Computed values

Mn8FeCoGa2 (P-1) by r2SCAN -> net spin moment 2.11 μ_B/atom
cubic PtV (Pm-3m) by OFR2 -> net spin moment 1.13 μ_B/atom
rhombohedral ErRbK2I6 (R3) by PBEsol -> net spin moment 0.30 μ_B/atom
tetragonal Co3Mo (I4/mmm) by r2SCAN -> net spin moment 0.57 μ_B/atom
tetragonal Pd5Mn (P4/mmm) by r2SCAN (remark: not the ground state) -> net spin moment 0.63 μ_B/atom
Co2FeAl (P4/mmm) by HSE06 -> net spin moment 1.35 μ_B/atom [experiment: Co2FeAl (Fm-3m): saturation moment per atom = 1.317 μB]
FeGe2 (I4/mcm), at 9 GPa by LAK -> net spin moment 0.51 μ_B/atom
CsCl-type CoSi (Pm-3m) by PBEsol+SOC -> net spin moment 0.24 μ_B/atom
orthorhombic Co5AlTa2 (C222), uniaxial [100] strain of +2.4%, laterally clamped by r2SCAN -> net spin moment 0.49 μ_B/atom
rhombohedral BiEr2Te (R-3m), under 4.5 GPa pressure by PBEsol -> net spin moment 1.26 μ_B/atom
2H-vanadium ditelluride (P63/mmc) by HSE06 -> net spin moment 0.33 μ_B/atom
trigonal Pb2MnSc3 (P-3m1) by r2SCAN -> net spin moment 0.37 μ_B/atom
CrCu5 (Cmmm) by PBEsol (remark: not the ground state) -> net spin moment 0.61 μ_B/atom
monoclinic Co2FeIr6Zr3 (C2/m) by MS-B86bl (remark: not the ground state) -> net spin moment 0.19 μ_B/atom
orthorhombic IrCoGe2 (Pmc21), constrained to the RuIrGe2 lattice by r2SCAN -> net spin moment 0.19 μ_B/atom
AgMn2AlO4 (I-42m) by HSE06 (remark: not the ground state) -> net spin moment 1.25 μ_B/atom
monoclinic DyLuO4 (Cm) by PBEsol -> net spin moment 0.83 μ_B/atom
Ni2Cl5F3 (Cm), on the lattice of Pd2Cl5F3 by PBEsol -> net spin moment 0.20 μ_B/atom
orthorhombic AgTi (Pmma) by PBEsol -> net spin moment 0.19 μ_B/atom
orthorhombic CoGe (cobalt monogermanide) (Pnma), constrained to the CoSi lattice by PBEsol -> net spin moment 0.07 μ_B/atom
cubic Fe5Hf (F-43m), ε_[110] = +1.2%, uniaxial by r2SCAN -> net spin moment 1.96 μ_B/atom
orthorhombic FeAl (iron monoaluminide) (Imma), under 2 GPa pressure by TPSS -> net spin moment 0.94 μ_B/atom
monoclinic MoCrLa2O8 (C2), uniaxial [001] strain of +3%, laterally clamped by AM05 -> net spin moment 0.17 μ_B/atom
cubic Fe3Mn (Pm-3m) by PBEsol (remark: doubtful) -> net spin moment 0.28 μ_B/atom